DFT results

monoclinic V₂CdBr₆ [C2/m], isolated sheet, 2 layers | r²SCAN+D3(BJ) (remark: not the ground state) | ionization energy: 5.3 eV
tetragonal PbSnSe₂ [P4/nmm], (101) surface, 8.0 Å film | rVV10 | ionization energy: 4.5 eV
monoclinic TaOI₂ [C2/m], isolated sheet, 2 layers | mTASK | ionization energy: 5.1 eV
hexagonal Mg₃N₂ [P6₃/mmc], (101̄0) surface, 12.0 Å film | LDA | ionization energy: 3.7 eV
orthorhombic Ca₂MgSbBi [Cmc2₁], (010) surface, 8.7 Å film | GGA-PBEsol | ionization energy: 3.3 eV
tetragonal Rb₂TeBr₄I₂ [I4/m], (101) surface, 6.4 Å film | r²SCAN | ionization energy: 6.3 eV
rhombohedral ordered Ga₀.₆Al₀.₄P₀.₂Sb₀.₈ [R3m], (112̄0) surface, 8.5 Å film | GGA-PBEsol | ionization energy: 4.8 eV
monoclinic ordered Hf₀.₅Ti₀.₅SSe [C2/m], isolated sheet, 2 layers | r²SCAN+D3(BJ) | ionization energy: 5.8 eV
ZnBi₂F₁₂, isolated sheet | LDA | ionization energy: 10.4 eV
scrutinyite (PbO₂), (010) surface, 14.8 Å film | GAM | ionization energy: 7.1 eV
orthorhombic ordered Hg₀.₅Zn₀.₅S₀.₅Se₀.₅ [P222₁], (110) surface, 4.1 Å film | HSE06 | ionization energy: 6.3 eV
orthorhombic YInO₃ [Pnma], (001) surface, 8.2 Å film | GGA-PBEsol | ionization energy: 6.0 eV
WSTe, isolated sheet | GGA-PBEsol | ionization energy: 5.0 eV
ordered Hg₀.₅Zn₀.₅S, (112̄0) surface slab, about 8 Å thick (on the ordered crystal's own axes) | GGA-PBEsol | ionization energy: 5.9 eV
monoclinic Ga₂Al₂NP₃ [Cm], (010) surface, 5.5 Å film | WC | ionization energy: 5.3 eV
trigonal AlGeO₃ [P3̄1m], (101̄0) surface, 8.4 Å film | HSE06 | ionization energy: 7.5 eV
monoclinic ordered GeS₀.₅Te₀.₅ [P2₁/m], (010) surface, 10.0 Å film | rSCAN | ionization energy: 5.1 eV
triclinic BaVSn₂F₈ [P1̄], (010) surface, 11.0 Å film | HSE06 | ionization energy: 4.2 eV
monoclinic ZnSb₂ [P2₁/c], (001) surface, 8.6 Å film | r²SCAN | ionization energy: 4.7 eV
SrO₂, (100) surface slab, about 10 Å thick, with Se for the outermost O | r²SCAN (remark: doubtful: the cell isn't fully relaxed) | ionization energy: 5.3 eV
trigonal Mn₂SnF₆ [P3̄1m], (112̄0) surface, 5.5 Å film | r²SCAN | ionization energy: 5.6 eV
SnSe [I4/m], (100) surface, 11.4 Å film | r²SCAN+rVV10 | ionization energy: 5.2 eV; vs lab value: SnSe (orthorhombic (GeS-type, Pnma)): ionisation energy 4.92 eV ((100) face, XPS secondary cut-off)
monoclinic Y₂LuScO₆ [P2₁/c], (010) surface, 10.9 Å film | r²SCAN | ionization energy: 5.6 eV
monoclinic CoFCl [P2₁/m], isolated sheet, 1 layer | sX-LDA | ionization energy: 8.6 eV